Simulation summary

crystal	space group	case	theory	result	measured
Ba2TlTaO6	Fm-3m	-	r2SCAN+D3(BJ)-ATM	volume 15 Å³/atom	-
Be2 Cd4 S1 Te5	P3m1	-	GGA-PBEsol	mean electron effective mass 0.12 m_e	-
RuGe2	I4/mcm	-	HSE06	calculated band gap 0.0 eV	-
MgZn8	I4/mmm	-	HSE06	volume 16 Å³/atom	-
I6 Mg1 Rb1 Sb1	P312	-	GGA-PBEsol	formation energy -1.0 eV/atom	-
geikielite (magnesium titanate)	-	-3% uniaxial strain along [0001]	r²SCAN	volume 10 Å³/atom	unstrained MgTiO3 (R-3): volume 10.26 Å³/atom (diffraction)
Ag2 Fe1 S4 Sn1	Fmm2	-	HSE06	formation energy -0.5 eV/atom	Ag2 Fe1 S4 Sn1 (phase not stated): formation enthalpy -0.4173 eV/atom (298 K, EMF)
Na2SnF6	P-31m	-	r²SCAN	lowest optical phonon at the zone centre (negative if imaginary) 72.67 cm⁻¹; mean electronic relative permittivity 1.957; long-wavelength refractive index (mean over directions) 1.399; birefringence (extraordinary less ordinary index) 0.002	-
Ba2 Cu1 O3	Immm	-	PBEsol+DMFT	largest lasting moment of a d shell in the paramagnet 0.054 μB; largest instantaneous moment of a d shell 0.689 μB; mass enhancement of the quasiparticles 1.202	-
Ni6 Rh3 Sc1 Y2	C2/m	-	r²SCAN	net magnetic moment 0.3 μB/atom	-
Ga1 Nb6 Pt1	Pm-3	-	PET-OMat-S (machine-learned potential)	formation energy -0.3 eV/atom	-
Br2 Cl4 Rb2 Ti1	I4/mmm	-	LDA	lowest optical phonon at the zone centre (negative if imaginary) 33.20 cm⁻¹	-